| Crystal | Symmetry | System | Theory | Remark | Calculated electronic band gap [eV] | measured |
|---|---|---|---|---|---|---|
| rhombohedral InS | R3m, #160 | under biaxial strain of -1.2% in the (0001) plane | HSE06+D3(BJ) | - | 1.94 | unstrained InS (β, orthorhombic, Pnnm): band gap = 2.07 eV (indirect) |
| monoclinic GaIn3TeS3 | Pm, #6 | under biaxial strain of +0.5% in the (001) plane | HSE06 | - | 1.84 | - |
| La2AuSi3 | P-6m2 | - | LDA | - | 0.00 | - |
| tetragonal Ag2BaSi2 | I4/mmm, #139 | lattice fixed to that of BaAg2Ge2 | HSE12s+SOC | - | 0.00 | - |
| tetragonal Ag2CaSi2 | I4/mmm, #139 | - | HSEsol | - | 0.00 | - |
| tetragonal BeSr2N2 | I4/mmm, #139 | - | TASK | - | 2.38 | - |
| trigonal BiHgLiF6 | P3, #143 | +0.5% [0001] uniaxial strain | HISS | - | 5.49 | - |
| orthorhombic IrTi | Cmmm, #65 | under biaxial strain of -0.75% in the (001) plane | HSE06 | - | 0.00 | unstrained IrTi (phase not stated): band gap = 0 eV (a metal, no gap) |
| orthorhombic Ca3SiO | Imma, #74 | under biaxial strain of -2% in the (001) plane | HSE06 | - | 0.48 | unstrained Ca3SiO (Imma): band gap = 0.87 eV (powder, diffuse reflectance) |
| LaYMo2N6 | Amm2 | -2.25% biaxial strain in the (010) plane, other dimensions held | HSE06 | - | 1.55 | - |
| Zn2CdGe3As6 | C2 | - | HSEsol | - | 0.00 | - |
| tetragonal Al2CdTe4 | P-42m, #111 | - | evGW0@PBEsol | - | 2.38 | - |
| HfSe2 | R-3m | +3% biaxial strain in the (0001) plane | SCAN+rVV10 | - | 0.83 | unstrained HfSe2 (P-3m1): band gap = 1.1 eV |
| trigonal Ga2NAs | P3m1, #156 | under biaxial strain of +1.5% in the (11-20) plane | LDA | - | 0.00 | - |
| orthorhombic GaNb | Cmcm, #63 | under biaxial strain of -0.5% in the (010) plane | HSEsol | - | 0.00 | - |
| WV4C5 | P-6m2 | - | HISS | - | 0.00 | - |
| Ga4Te3Se | P3m1 | at 6 GPa | HSE06+D3(BJ) | - | 0.42 | - |
| monoclinic Pt2Ta2HfS10 | C2/m, #12 | under biaxial strain of +1.5% in the (100) plane | LDA | - | 0.00 | - |
| monoclinic La2Sc | C2/c, #15 | - | HISS+SOC | - | 0.00 | - |
| rhombohedral Al4PAs2Sb | R3m, #160 | +2% [0001] uniaxial strain | PBE0 | - | 1.66 | - |
| tetragonal CdK2SiTe4 | I-42m, #121 | - | HSE06 | - | 1.83 | - |
| BaAuZn3 | I4mm | - | r²SCAN+rVV10 | - | 0.00 | - |
| trigonal MgSe | P3m1, #156 | - | r²SCANh | - | 3.86 | MgSe (zinc blende, F-43m): band gap = 4.05 eV (300 K) |
| hexagonal AlAu2Ta | P63/mmc, #194 | - | HSEsol | - | 0.00 | - |
| orthorhombic GaInTeS2 | Cmc21, #36 | - | r²SCAN+D3(BJ) | - | 1.50 | - |
| monoclinic In3ZrHf2Mg6 | C2/m, #12 | - | LDA | - | 0.00 | - |
| BaLaAgS2Se | Cmcm | - | PBEsol | - | 1.63 | - |
| cubic ZnMnIn2F6 | Fm-3m, #225 | - | OFR2 | - | 1.78 | - |
| L12 Pd3Cr | - | under +2.25% shear between [110] and [001] | LDA | not the ground state | 0.00 | - |
| orthorhombic GaAgSeTe | I212121, #24 | - | HSE06 | - | 1.29 | - |
| trigonal ZnCdSSe | P3m1, #156 | under biaxial strain of -1.6% in the (0001) plane | SCAN0 | - | 3.10 | Cd0.5Zn0.5S0.5Se0.5 (wurtzite, P63mc): band gap = 2.43 eV (film, 300 K, optical transmission) |
| monoclinic PbGeO4 | P21/c, #14 | - | HSE06 | - | 1.06 | - |